DFT results

r2SCAN meta-GGA predicts that tetragonal Zr2Rh2In in P4/mbm, #127 has an average volume per atom of 18.7 Å3/atom.
DFT (PBE) predicts that tetragonal Na4NpO5 in I4/m, #87 has an average volume per atom of 13.6 Å3/atom. When it is measured, the volume is 13.10 Å³/atom (298 K, diffraction).
r2SCAN+rVV10 predicts that tetragonal KSr2GdTe4 in I4/mmm, #139 has an average volume per atom of 35.8 Å3/atom.
r2SCAN+rVV10 gives tr6-CaSi2 an average volume per atom of 21.7 Å3/atom. Experiment gives CaSi2 (P-3m1) a volume of 22.25 Å³/atom (diffraction).
r2SCAN meta-GGA predicts that tetragonal TiCo2Pt in P4/mmm, #123 has an average volume per atom of 12.9 Å3/atom.
r2SCAN meta-GGA gives monoclinic La2CuTiO6 in P21/c, #14 an average volume per atom of 12.3 Å3/atom.
r2SCAN meta-GGA predicts that orthorhombic Hf4Ni3Au in Amm2, #38 has an average volume per atom of 17.0 Å3/atom.
r2SCAN meta-GGA gives trigonal LiCa2AlGe2 in P3m1, #156 an average volume per atom of 21.4 Å3/atom.